First-principles data

We ran r²SCAN+rVV10 on the Sc4RuCl6(1 2 0) surface (space group Pbam) (remark: may be polar) and found that its surface formation energy is 0.27 J/m^2.
We ran r²SCAN on the (0001) surface of ScNb3O6 (space group P6322) (remark: on (0001), C next to Sc, H to O) and found that its DFT-r2SCAN reaction barrier for CH4 dissociation starting from the free molecule and clean surface is 0.45 eV, its dissociation barrier of adsorbed CH4 (r2SCAN) is 0.86 eV, its r2SCAN transition-state energy for CH4 dissociation is 0.45 eV and its r2SCAN dissociative adsorption energy of CH4 (adjacent fragments) is -0.34 eV.
When the CaCeHfPN5(0 1 1) surface (space group Fmmm) (alternative termination) is calculated with r²SCAN (remark: may be polar), the surface formation energy is 2.18 J/m^2.
We ran r²SCAN on SrScGe (space group I4/mmm) and found that its ΔE_f is -0.70 eV/atom.
We ran r²SCAN on Ba10(AsO4)6(O2) (space group P-3) and found that its modulus of rigidity (G) is 26 GPa and its Young's modulus (Y) is 68 GPa.
When Sc17TaMo2TcO36 (space group P1) is calculated with r²SCAN, the modulus of rigidity (G) is 84 GPa and the Young's modulus (Y) is 219 GPa.
We ran HSE on Ge4Te3S (space group R3m) and found that its theoretical energy band gap is 0.49 eV.
We ran DFT-LDA on Hf16Ni31HgAl16 (space group I-4m2) and found that its net spin moment is 0.00 μ_B/atom.
We ran r²SCAN+rVV10 on BaHf3Sb4 (space group Fmmm) and found that its bulk modulus K is 57 GPa.
When Hf10Ga7 (space group P-31m) is calculated with r²SCAN, the atomic volume is 19.2 Å³ per atom.
When BiV3O9 (space group C222_1) is calculated with r²SCAN+rVV10, the bulk modulus K is 39 GPa.
We ran r²SCAN on PbAs2O6 (space group P6_3/mcm) and found that its atomic volume is 12.7 Å³ per atom.
When MgZn3S4 (space group P-43m) is calculated with r²SCAN, the theoretical energy band gap is 2.94 eV. In the lab, Zn0.75Mg0.25S (alloy, P63mc) shows a band gap of 3.95 eV (film, 300 K, optical transmission).
We ran HSE on Y4Sc2O9 (space group C2/m) and found that its theoretical energy band gap is 5.35 eV.
We ran r²SCAN on TaMnAl (space group Cmcm) and found that its modulus of rigidity (G) is 114 GPa and its Young's modulus (Y) is 271 GPa.
When Cs2SiP2 (space group Ibam) is calculated with r²SCAN, the atomic volume is 33.4 Å³ per atom. In the lab, Cs2SiP2 (Ibam) shows a volume of 32.66 Å³/atom (diffraction).